Computed values

DFT (PBEsol) predicts that Al<sub>7</sub>Ag<sub>2</sub>La<sub>2</sub>Ca in R3m has a volume of 20 Å³/atom.
PET-OMat-S (machine-learned potential) gives TiSi<sub>2</sub> in P2<sub>1</sub>/m a bulk modulus of 129 GPa. In experiments on TiSi2 (Fddd), the bulk modulus is 148.9 GPa (single crystal, Hill average of Nakamura's measured elastic constants).
PET-MAD-S 1.6 (machine-learned potential) predicts that LiNa<sub>4</sub>I<sub>5</sub> in Immm has a shear modulus (Hill average) of 11.38 GPa, a Young's modulus (Hill average) of 28.37 GPa, a Poisson's ratio (Hill average) of 0.247, a longitudinal speed of sound in a polycrystal of 2.977 km/s, a transverse speed of sound in a polycrystal of 1.726 km/s and an elastic Debye temperature of 179.8 K.
DFT (r2SCAN) gives Br substituting for Se in Sc5SeS4 in R-3m (1 in 4) a lattice constant a of 3.716 Å, a lattice constant c of 45.96 Å, a mean distance from the doped site to its 6 nearest neighbours of 2.947 Å and a change in volume per atom of 0.704 %.